{"formula": "HgZn7Se4S4", "sg": "Pm", "case": "-1% isotropic strain within the (001) plane", "xc": "Stillinger-Weber (force field)", "mean atomic volume [A^3/atom]": 21.8}
{"formula": "dhcp aluminum", "sg": "P6_3/mmc", "case": "at 3 GPa", "xc": "DFT-LDA", "mean atomic volume [A^3/atom]": 15.4, "experiment": "Al (Fm-3m) at ambient pressure: volume 16.60 Å³/atom (diffraction)"}
{"formula": "Li6PAs", "sg": "P-6m2", "case": "+4.5% isotropic strain within the (10-10) plane", "xc": "PET-MAD-S 1.6 (machine-learned potential)", "mean atomic volume [A^3/atom]": 16.6}
{"formula": "β-molybdenum digermanide", "sg": "I4/mmm", "case": "-1% isotropic strain within the (001) plane", "xc": "PET-OMat-S (machine-learned potential)", "mean atomic volume [A^3/atom]": 15.1, "experiment": "unstrained MoGe2 (Pnma): volume 15.65 Å³/atom (diffraction)"}
{"formula": "BaSr2Ti3O9", "sg": "Cmmm", "xc": "rigid-ion Morse (force field)", "mean atomic volume [A^3/atom]": 12.3}
{"formula": "SnS", "sg": "P4/nmm", "xc": "rev-vdW-DF2", "mean atomic volume [A^3/atom]": 25.2, "experiment": "SnS (Pnma): volume 24.54 Å³/atom (diffraction)"}
{"formula": "RuIrO4", "sg": "P-42_1m", "case": "-3% isotropic strain within the (110) plane", "xc": "GGA-PBEsol", "mean atomic volume [A^3/atom]": 10.0}
{"formula": "MnCoSe", "sg": "F-43m", "xc": "DFT-LDA", "mean atomic volume [A^3/atom]": 13.8}
{"formula": "GeSi5N8", "sg": "I-4", "xc": "GFN1-xTB (tight binding)", "mean atomic volume [A^3/atom]": 10.6}
{"formula": "SnSiO4", "sg": "I-4", "xc": "GGA-PBEsol", "mean atomic volume [A^3/atom]": 17.8}
{"formula": "TiW", "sg": "Pm-3m", "case": "uniaxial [111] strain of -1.2%", "xc": "SevenNet-0 (machine-learned potential)", "mean atomic volume [A^3/atom]": 15.7}
{"formula": "Co2Ag", "sg": "I4/mmm", "case": "-1.2% isotropic strain within the (001) plane", "xc": "EAM (force field)", "mean atomic volume [A^3/atom]": 13.2}
{"formula": "Ta2W3VC6", "sg": "Cm", "xc": "PET-MAD-S 1.6 (machine-learned potential)", "mean atomic volume [A^3/atom]": 10.6}
{"formula": "Cd2LiGe", "sg": "F-43m", "xc": "GGA-PBEsol", "mean atomic volume [A^3/atom]": 18.9}
{"formula": "TaOS", "sg": "Cmmm", "xc": "GGA-PBE", "mean atomic volume [A^3/atom]": 15.6}
{"formula": "InGaSb2", "sg": "P3m1", "case": "uniaxial [11-20] strain of +2%", "xc": "GGA-PBEsol", "mean atomic volume [A^3/atom]": 31.9}
{"formula": "YAu2Tl", "sg": "Fm-3m", "case": "at 1 GPa", "xc": "PET-OMat-S (machine-learned potential)", "mean atomic volume [A^3/atom]": 22.0}
{"formula": "Pb3SSe2", "sg": "C2/m", "case": "+3.6% biaxial strain in the (001) plane", "xc": "SevenNet-0 (machine-learned potential)", "mean atomic volume [A^3/atom]": 29.8}
{"formula": "CsKWF6", "sg": "I-4m2", "xc": "PET-MAD-S 1.6 (machine-learned potential)", "mean atomic volume [A^3/atom]": 18.9}
{"formula": "Ga2Al3N2As3", "sg": "Cm", "xc": "PET-OMat-S (machine-learned potential)", "mean atomic volume [A^3/atom]": 17.8}
{"formula": "GaIn2N2As", "sg": "P3m1", "xc": "GGA-PBE", "mean atomic volume [A^3/atom]": 18.6}
{"formula": "Al4ZrC4", "sg": "P-3m1", "case": "at 16 GPa", "xc": "GGA-PBE", "mean atomic volume [A^3/atom]": 11.0}
{"formula": "Ho2YCo2Si3", "sg": "Cmcm", "xc": "GGA-PBE", "mean atomic volume [A^3/atom]": 18.0}
{"formula": "In3GaSe3S", "sg": "P3m1", "case": "-1% isotropic strain within the (0001) plane", "xc": "PBE+D3(BJ)", "mean atomic volume [A^3/atom]": 26.9}
{"formula": "vacancy-ordered double perovskite cesium hexabromoplatinate", "sg": "Fm-3m", "xc": "PET-OMat-S (machine-learned potential)", "mean atomic volume [A^3/atom]": 37.5}
{"formula": "Ge2ZrTiO6", "sg": "Pmm2", "xc": "r²SCAN", "mean atomic volume [A^3/atom]": 13.3}
{"formula": "CSi3", "sg": "Fmm2", "xc": "PET-OMat-S (machine-learned potential)", "mean atomic volume [A^3/atom]": 15.6}
{"formula": "sodium bismuth sulfide", "sg": "R-3m", "xc": "PW91", "mean atomic volume [A^3/atom]": 24.4}
{"formula": "PbTiO2Te", "sg": "I4mm", "case": "at 10 GPa", "xc": "GGA-PBEsol", "mean atomic volume [A^3/atom]": 15.7}
{"formula": "defect chalcopyrite HgAl2Te4", "case": "at 2 GPa", "xc": "PET-OMAD-S+D3(BJ) (machine-learned potential)", "mean atomic volume [A^3/atom]": 28.5}
{"formula": "Sr2TlAsI2", "sg": "P-6m2", "case": "+1.5% isotropic strain within the (0001) plane", "xc": "PET-MAD-S 1.6 (machine-learned potential)", "mean atomic volume [A^3/atom]": 38.6}
{"formula": "RuCoNi", "sg": "Cm", "case": "+1.2% biaxial strain in the (100) plane", "xc": "SevenNet-0 (machine-learned potential)", "mean atomic volume [A^3/atom]": 12.0}